Computed values

According to PBE, MgZrN2(11-20) surface (R-3m) (8.0 Å thick film) has an EA of 2.97 eV.

According to r²SCAN, a S-on-I substitution in a sheet of zinc iodide (on 1 of 24 sublattice sites) has an EA of 5.55 eV.

According to rev-vdW-DF2, a sheet of SnSSe (C2/m) (2 layers) has an EA of 5.50 eV.

In experiments on BN (cubic, F-43m), the electron affinity is -0.3 eV. According to r²SCAN+rVV10, a 2D sheet of boron nitride (Fmm2) (4-layer) has an EA of 1.74 eV.

At the rSCAN level, germanium-I(110) surface (d_slab = 6.0 Å, hydrogen termination) shows an EA of 3.35 eV.

As measured, the (110) surface of ZnS (F-43m) has an electron affinity of 3.8 eV ((110) face, photoemission ionisation energy minus band gap). According to HSE06, the (110) surface of zinc-blende ZnS (F-43m) (7.6 Å film) has an EA of 3.05 eV.

According to rSCAN, the (11-20) surface of Sc3C2F (P-3m1) (8.3 Å film) has an EA of 2.88 eV.

At the r²SCAN level, a 2D sheet of hafnium trisulfide (P21/m) (1 layer thick) shows an EA of 4.74 eV.

According to rSCAN, a 2D sheet of HfSnS4 (C2/m) (3-layer) has an EA of 6.38 eV.

According to HSEsol, a sheet of Pb3ICl5 (remark: doubtful) has an EA of 3.88 eV.

According to HSE06@PBE, Al2SiO5(001) surface (Cmcm) (9.1 Å thick film) has an EA of 2.23 eV.

At the r²SCAN+D4 level, a 2D sheet of gallium(II) sulfide (R-3m) (3-layer) shows an EA of 3.72 eV.

When the (110) surface of GaP (F-43m) is measured, the electron affinity is 3.45 eV (single crystal, (110) face, cleaved surface, approximate preliminary value, photoemission). According to RPBE, 3C-gallium phosphide(110) surface (3.8 Å thick film) has an EA of 3.58 eV.

According to revPBE+D3(BJ), ordered InAs0.5Sb0.5(11-20) surface (P3m1) (6.8 Å thick film) has an EA of 4.11 eV.

At the PBE0@PBE level, a 2D sheet of BiSbTe3 (R3m) (2-layer) (remark: doubtful) shows an EA of 3.94 eV.

According to PW91, InGa5P3As3(10-10) surface (P31m) (18.1 Å thick film) has an EA of 4.08 eV.